Computed values

DD-RSH-CAM gives HgBrI (space group Cmc21, no. 36) (under an applied pressure of 2 GPa) a computed band-gap energy of 3.29 eV. As measured, HgBrI (alloy, Cmc21) at ambient pressure has a band gap of 2.7 eV (approximate absorption edge from UV-vis diffuse reflectance).
r²SCAN+rVV10 predicts that SnPt2MoS8 (space group P2/m) (on the lattice of SnPt2MoSe8) has a density of electronic states g(E) within roughly 0.4 eV on either side of the Fermi level of 0.304 states/eV per atom.
r2SCAN predicts that Ni4CuAgIn6 (space group P2/m, no. 10) has an atomic volume of 18.1 Å^3/atom.
HSE06 predicts that BeCdHg4Zn2Te8 (space group Cm, no. 8) (under an applied pressure of 1 GPa) has a computed band-gap energy of 0.84 eV.